Formula & Symmetry & System & lab value & Functional & Remark & Result \\
\hline
ordered Ta$_{0.5}$Nb$_{0.5}$N & Pmm2 & (100) biaxial strain, ε = +2.4% & - & TPSS & - & density of states within about 0.4 eV of the Fermi level 0.094 states/eV per atom \\
ZrV$_3$Si$_8$ & C222 & constrained to the ZrTi$_3$Si$_8$ lattice & - & DFT-PBEsol & - & density of states within about 0.4 eV of the Fermi level 0.465 states/eV per atom \\
Hf6CN5 & P-3m1 & -1% uniaxial strain along [1-100] & - & r²SCAN+rVV10 & - & density of states within about 0.4 eV of the Fermi level 0.262 states/eV per atom \\
Co$_3$NiSi$_8$ & Cmmm & -4.5% biaxial strain parallel to (001), zero out-of-plane strain & - & DFT-PBE & - & density of states within about 0.4 eV of the Fermi level 0.245 states/eV per atom \\
Ca4SbNbS8 & C2/m & - & - & DFT-PBEsol & - & density of states within about 0.4 eV of the Fermi level 0.213 states/eV per atom \\
ordered Hf$_{0.5}$Zr$_{0.5}$WO$_4$ & P2/m & - & - & DFT-PBEsol & - & density of states within about 0.4 eV of the Fermi level 0.514 states/eV per atom; shear modulus (Hill average) 71.77 GPa; Young's modulus (Hill average) 195.2 GPa \\
ordered NbS$_{0.75}$Se$_{1.25}$ & P3m1 & - & - & DFT-r2SCAN & doubtful: the average over energy may be far from the value at the Fermi level itself, and can even change the other way & density of states within about 0.4 eV of the Fermi level 0.679 states/eV per atom \\
Fe$_3$Co$_2$Ni$_7$ & Pmmm & (001) biaxial strain, ε = -3% & - & DFT-PBE & - & density of states within about 0.4 eV of the Fermi level 0.837 states/eV per atom; spin polarisation near the Fermi level -55.35 %; largest spin moment on one atom 2.774 μB; energy relative to the unstrained cell 17.71 meV/atom; mean in-plane stress, positive in tension -9.011 GPa \\
MgMn$_6$Sn$_6$ & P6/mmm & spin-polarized, FM & MgMn6Sn6 (P6/mmm): ordered moment 2.32 μB (powder, for Mn, 2 K, neutron diffraction) & DFT-r2SCAN & - & density of states within about 0.4 eV of the Fermi level 0.531 states/eV per atom; spin polarisation near the Fermi level -13.65 %; largest spin moment on one atom 2.960 μB \\
Pt$_3$Ga$_7$ & Im$\bar{3}$m & - & - & DFT-PBEsol & doubtful & density of states within about 0.4 eV of the Fermi level 0.270 states/eV per atom \\
TaNbSeSTe2 & P3m1 & at 8 GPa & - & DFT (LDA) & - & density of states within about 0.4 eV of the Fermi level 0.789 states/eV per atom \\
ordered Hf$_{0.5}$Zr$_{0.5}$NbO$_4$ & P$\bar{4}$m2 & (001) biaxial strain, ε = +1.5% & - & DFT-PBE & doubtful & density of states within about 0.4 eV of the Fermi level 0.506 states/eV per atom \\
Co$_6$TiSiGe$_5$ & P6mm & +0.75% strain applied along the [0001] axis & - & DFT-PBEsol & - & density of states within about 0.4 eV of the Fermi level 0.785 states/eV per atom; spin polarisation near the Fermi level -0.50 %; largest spin moment on one atom 0.203 μB; energy relative to the unstrained cell 0.681 meV/atom; uniaxial stress, positive in tension 2.617 GPa \\
TaWMo$_2$Se$_8$ & Cm & +1.5% strain applied along the [010] axis & - & GFN1-xTB (tight binding) & - & density of states within about 0.4 eV of the Fermi level 0.308 states/eV per atom; energy relative to the unstrained cell 1.965 meV/atom; uniaxial stress, positive in tension 2.061 GPa \\
Mo₃ReSe₈ (molybdenum rhenium selenide) & Pmm2 & in the unit cell of Mo₃ReS₈ & - & DFT (LDA) & - & density of states within about 0.4 eV of the Fermi level 0.228 states/eV per atom \\
Ni8GeSi7 & Cm & -0.5% biaxial strain in the (001) plane & - & DFT-PBEsol & - & density of states within about 0.4 eV of the Fermi level 0.274 states/eV per atom; energy relative to the unstrained cell 0.548 meV/atom; mean in-plane stress, positive in tension -1.498 GPa \\
Ti$_2$Pt$_3$SSe$_9$ & P3m1 & - & - & rVV10 & doubtful & density of states within about 0.4 eV of the Fermi level 0.328 states/eV per atom \\
RbZrFeAs$_2$ & I$\bar{4}$m2 & ferromagnetic (001) planes stacked antiferromagnetically & - & DFT (LDA) & - & density of states within about 0.4 eV of the Fermi level 0.643 states/eV per atom; largest spin moment on one atom 2.666 μB \\
Ta$_2$NbN$_3$ & Imm2 & (001) biaxial strain, ε = -1.2% & - & DFT-PBE & - & density of states within about 0.4 eV of the Fermi level 0.115 states/eV per atom \\
AsAl$_3$B$_2$N$_6$ & P3m1 & at 1.5 gigapascals & - & DFT (LDA) & doubtful & density of states within about 0.4 eV of the Fermi level 0.231 states/eV per atom \\
WTaAl$_{10}$ & P312 & - & - & DFT-r2SCAN & doubtful & density of states within about 0.4 eV of the Fermi level 0.253 states/eV per atom \\
W$_6$MoN$_7$ & Cm & -0.5% strain applied along the [010] axis & - & DFT-PBE & - & density of states within about 0.4 eV of the Fermi level 0.527 states/eV per atom; energy relative to the unstrained cell 0.409 meV/atom; uniaxial stress, positive in tension -2.619 GPa \\
IrPt$_7$Si$_8$ & Pm & (100) biaxial strain, ε = +3% & - & DFT-PBE & - & density of states within about 0.4 eV of the Fermi level 0.283 states/eV per atom; energy relative to the unstrained cell 24.89 meV/atom; mean in-plane stress, positive in tension 8.145 GPa \\
HfZrTi2Si8 & Amm2 & - & - & DFT-PBEsol & - & density of states within about 0.4 eV of the Fermi level 0.270 states/eV per atom \\
Sn$_2$Pb$_4$C$_3$Ge$_3$ & P3m1 & - & - & DFT-r2SCAN & - & density of states within about 0.4 eV of the Fermi level 0.294 states/eV per atom \\
Hf$_2$Ti$_3$VN$_6$ & Cm & +1.5% strain applied along the [001] axis & - & DFT-r2SCAN & - & density of states within about 0.4 eV of the Fermi level 0.389 states/eV per atom; energy relative to the unstrained cell 3.011 meV/atom; uniaxial stress, positive in tension 6.305 GPa \\
ordered GaP$_{0.5}$Sb$_{0.5}$ & R3m & - & - & DFT-PBEsol & - & density of states within about 0.4 eV of the Fermi level 0.064 states/eV per atom \\
Hf$_6$AlC$_7$ & R$\bar{3}$m & - & - & DFT-r2SCAN & doubtful & density of states within about 0.4 eV of the Fermi level 0.263 states/eV per atom \\
ordered Ta$_{0.5}$Nb$_{0.5}$C & P$\bar{6}$ & (10$\bar{1}$0) biaxial strain, ε = -2% & - & DFT-PBEsol & - & density of states within about 0.4 eV of the Fermi level 0.589 states/eV per atom; energy relative to the unstrained cell 10.87 meV/atom; mean in-plane stress, positive in tension -5.006 GPa \\
Ba3Sn2Te7 & I4/mmm & at 2 GPa & - & DFT-r2SCAN & doubtful & density of states within about 0.4 eV of the Fermi level 0.279 states/eV per atom \\
La$_5$Si$_3$ & I4/mcm & under +3.6% shear between [100] and [001] & - & AM05 & - & density of states within about 0.4 eV of the Fermi level 0.937 states/eV per atom \\
Zr$_2$TiVSi$_8$ & P2 & - & - & LDA (VWN) & - & density of states within about 0.4 eV of the Fermi level 0.316 states/eV per atom \\